Calculated properties

| Crystal | Symmetry | System | Theory | Remark | Result | lab value |
|---|---|---|---|---|---|---|
| MgCuZn4O6 | P3m1 | - | PBE | - | volume 12.3 Å³/atom | - |
| Hf3TiB4 | Cmmm | at 9 gigapascals | optB86b-vdW | - | density of states within about 0.2 eV of the Fermi level 0.501 states/eV per atom | - |
| LuSF | R-3m | - | r2SCAN | - | computed smallest direct gap 3.573 eV | - |
| HgSnCO | R3m | [1-100]–[0001] shear strain: +3.6% | r2SCAN | without LO-TO splitting | highest zone-center phonon 605 cm-1 | - |
| Al2NP | P3m1 | under biaxial strain of -0.5% in the (0001) plane | SevenNet-l3i5 (machine-learned potential) | - | lowest optical phonon at the zone centre (negative if imaginary) 142.5 cm⁻¹ | - |
| MoCo9 | P-6m2 | under biaxial strain of +0.8% in the (0001) plane | EAM (force field) | - | volume 11.9 Å³/atom | - |
| PbGe9 | R3m | - | LDA | - | density 5.988 g/cm³; mean distance to the nearest neighbour 2.462 Å; lattice constant a 4.055 Å; lattice constant c 50.30 Å; mean distance from the Pb site to its 4 nearest neighbours 2.640 Å | - |
| ZrSe2 | P21/c | - | LDA | - | computed smallest direct gap 0.654 eV | ZrSe2 (P-3m1): smallest direct gap = 1.61 eV |
| PtNiGeSi | P21/m | - | AM05 | - | density of states within about 0.2 eV of the Fermi level 0.353 states/eV per atom | - |
| Co9S8 | Fm-3m | under biaxial strain of -0.75% in the (110) plane | MACE-MPA-0 (machine-learned potential) | - | energy relative to the unstrained cell 1.153 meV/atom; mean in-plane stress, positive in tension -1.785 GPa | - |
| TaNb3C2N2 | Pmm2 | - | PW91 | doubtful: the k-mesh, or the interpolation on it, may be too coarse | density of states within about 0.2 eV of the Fermi level 0.457 states/eV per atom | - |
| K2Mn2O3 | P21/c | under biaxial strain of -0.75% in the (100) plane | PBE | - | magnetic moment 1.43 μB/atom | - |